{"compound": "zircon-type YCrO₄", "method": "r2SCAN meta-GGA", "atomic volume [Å^3/atom]": 13.3, "experimental value": "volume = 13.17 Å³/atom (diffraction)"}
{"compound": "TiGaRuIr", "space_group": "F4̄3m, No. 216", "system": "1/1 superlattice", "method": "vdW-DF2", "density of states within about 0.4 eV of the Fermi energy [states/eV per atom]": 0.304}
{"compound": "ZrNiAuAl", "space_group": "P3̄m1, No. 164", "method": "r²SCAN-L", "density of states within about 0.4 eV of the Fermi energy [states/eV per atom]": 0.495}
{"compound": "CaCdO₂", "space_group": "P4/nmm, No. 129", "system": "2/2 superlattice", "method": "HSE06 hybrid DFT", "computed band-gap energy [eV]": 2.50, "experimental value": "Cd0.5Ca0.5O (alloy, Fm-3m): optical gap = 2.83 eV"}
{"compound": "Sn₂Ge₂SPoTe₂", "space_group": "Fmm2, No. 42", "system": "1/1 superlattice", "method": "r2SCAN meta-GGA", "E_f [eV atom⁻¹]": -0.12}
{"compound": "BaBiN₃", "space_group": "Pm3̄m, No. 221", "method": "DFT (PBEsol)", "computed band-gap energy [eV]": 0.00}
{"compound": "Zr₂Ti₂Mn₃Rh", "space_group": "P4/mmm, No. 123", "system": "4/4 superlattice", "method": "PBEsol+DMFT", "remark": "doubtful: the result may owe much to the strain of another method's geometry", "maximum long-time d-shell magnetic moment in the paramagnetic phase [Bohr magnetons]": 2.769, "largest unscreened (instantaneous) d-shell local moment [Bohr magnetons]": 3.176}
{"compound": "CdHgTe2", "space_group": "P3m1", "system": "1 + 1 superlattice", "method": "Stillinger-Weber (force field)", "atomic volume [Å^3/atom]": 33.8}
{"compound": "BaPdAgSb₂", "space_group": "P4/nmm, No. 129", "method": "vdW-DF-cx", "computed band-gap energy [eV]": 0.00}
{"compound": "CoPt₃Al₂", "space_group": "Cm, No. 8", "method": "EAM (force field)", "remark": "doubtful: it relaxed to a cell whose proportions differ from the given one's by over 8%", "Debye temperature (elastic) [K]": 296.8}
{"compound": "Rh₈CuNi", "space_group": "P4/mmm, No. 123", "system": "1/1 superlattice", "method": "MACE-MPA-0 (machine-learned potential)", "E_f [eV atom⁻¹]": 0.03}
{"compound": "TaNi", "space_group": "Pmma, No. 51", "method": "HSE06 hybrid DFT", "atomic volume [Å^3/atom]": 14.0}
{"compound": "BaMg₂Sb₂", "space_group": "I4/mmm, No. 139", "method": "r2SCAN meta-GGA", "median optical transition energy [eV]": 3.525}
{"compound": "bct Sn", "space_group": "I4/mmm, No. 139", "method": "HSE12s", "computed band-gap energy [eV]": 0.00, "experimental value": "Sn (α): band gap = 0.0 eV (0 K, direct)"}
{"compound": "ordered Hf₁.₅Ti₁.₅Au", "space_group": "Pmmm, No. 47", "system": "1/1 superlattice", "method": "DFT (PBEsol)", "density of states within about 0.4 eV of the Fermi energy [states/eV per atom]": 0.913}
{"compound": "ordered SrCuAl₀.₅Ga₀.₅N", "space_group": "P2₁/m, No. 11", "system": "2/2 superlattice", "method": "mBEEF", "computed band-gap energy [eV]": 0.00}